Calculated properties

Task: estimate the PET-OMat-S (machine-learned potential) result for NbHf3O8 (space group #221).
Answer: volume 10.8 Å³/atom

Task: estimate the DFT-PBEsol result for Co2TiZrSb2 (space group #115).
Answer: volume 17.4 Å³/atom

Q: What does MACE-MPA-0 (machine-learned potential) give for Mn6AuGaC2 (space group P4/mmm)?
A: The volume is 12.0 Å³/atom.

Task: estimate the PET-MAD-S 1.6 (machine-learned potential) result for TiHfSnPbO6 (space group #216) (at 3 GPa).
Answer: volume 12.8 Å³/atom

Task: estimate the DFT-PBEsol result for RuLaBa2O6 (space group #2).
Answer: volume 15.4 Å³/atom
In the lab, it shows a volume of 15.59 Å³/atom (diffraction).

Task: estimate the DFT-PBEsol result for Mo2TiHfSi8 (space group #6) ((100)-plane biaxial strain: -0.8%).
Answer: volume 14.3 Å³/atom

Q: What does DFT (LDA) give for AgLaO2 (space group #194) (at 5 GPa)?
A: The volume is 17.9 Å³/atom.

Task: estimate the PET-OMat-S (machine-learned potential) result for Co2SiGe (space group Pmc21) (-0.8% uniaxial strain along [100]).
Answer: volume 12.5 Å³/atom

Q: What does PBE+D3(BJ) give for SnSSe (space group #164) ((0001)-plane biaxial strain: +1%)?
A: The volume is 24.3 Å³/atom.

Q: What does EAM (force field) give for CuPdCo (space group #164) ((0001)-plane biaxial strain: +0.75%)?
A: The volume is 13.0 Å³/atom.

Task: estimate the DFT-PBEsol result for MoCrN2 (space group #164).
Answer: volume 8.9 Å³/atom

Task: estimate the DFT-PBEsol result for D022 Ni3V (space group #139).
Answer: volume 10.8 Å³/atom
Experimentally, it has a volume of 11.31 Å³/atom (diffraction).